We ran r2SCAN on RuBaO4 [I41/a] (remark: not the ground state) and found that its calculated band gap E_g is 0.82 eV. When Tl2Cu3SeS [R3m] is calculated with r2SCAN, the elastic stiffness constant C33 is 51.65 GPa, the elastic stiffness constant C44 is 17.63 GPa, the isotropic Poisson ratio (VRH) is 0.288, the longitudinal acoustic velocity (polycrystalline average) is 2.568 km s⁻¹, the speed of sound (shear waves, polycrystal) is 1.402 km s⁻¹ and the θ_D from elastic constants is 169.2 K. We ran TM on Ni12Fe3Mn [P4/mmm] and found that its calculated band gap E_g is 0.00 eV. We ran PBEsol+DMFT on VSe2 [P42/mnm] and found that its largest persistent d-electron local moment in the paramagnet is 0.581 μ_B, its maximum equal-time d-shell moment is 1.921 μ_B and its quasiparticle mass renormalization is 1.575. When MgCN2 [I-42d] is calculated with PBEsol, the ε(0) is 5.8. When CuFe2Ca2 [Immm] is calculated with r2SCAN (remark: not the ground state), the net spin moment is 0.99 μB per atom. We ran r2SCAN on Mo2TiSi3C6 [P3m1] and found that its volume is 11.6 Å³ per atom. We ran PET-OMat-S (machine-learned potential) on PdV5TiTa [Immm] and found that its shear modulus (VRH average) is 39.08 GPa, its E_Hill is 108.9 GPa, its isotropic Poisson ratio (VRH) is 0.393, its longitudinal acoustic velocity (polycrystalline average) is 5.140 km s⁻¹, its speed of sound (shear waves, polycrystal) is 2.159 km s⁻¹ and its θ_D from elastic constants is 297.4 K. We ran LDA on Mn2O3 [R-3] (-3% biaxial strain parallel to (0001), zero out-of-plane strain) and found that its largest atomic spin magnetic moment is 4.891 μ_B. Measurements on unstrained Mn2O3 (Pbca) find an ordered moment of 3.5 μB (for Mn, 2 K, neutron powder diffraction). We ran LDA on In2AgLiSe4 [I-4] (under biaxial strain of +2% in the (100) plane) and found that its calculated band gap E_g is 0.61 eV. We ran GFN1-xTB (tight binding) on W3S2Se4 [P3m1] (remark: doubtful: it relaxed to a cell whose proportions differ from the given one's by over 8%) and found that its electron band mass is 0.56 m0. We ran HSE06+D3(BJ) on ZrTaSnS6 [Cm] (+0.5% biaxial strain in the (001) plane) and found that its calculated band gap E_g is 0.00 eV.